TM gives La2Zr2O7 (lanthanum zirconate) (C2/m) a formation energy of -3.43 eV/atom. When La2Zr2O7 (Fd-3m) is measured, the formation enthalpy is -4102 kJ/mol (powder, 298 K, high-temperature oxide melt drop solution calorimetry). r2SCAN meta-GGA predicts that HfNb2TiN2 (Pm) has a formation energy of -1.23 eV/atom.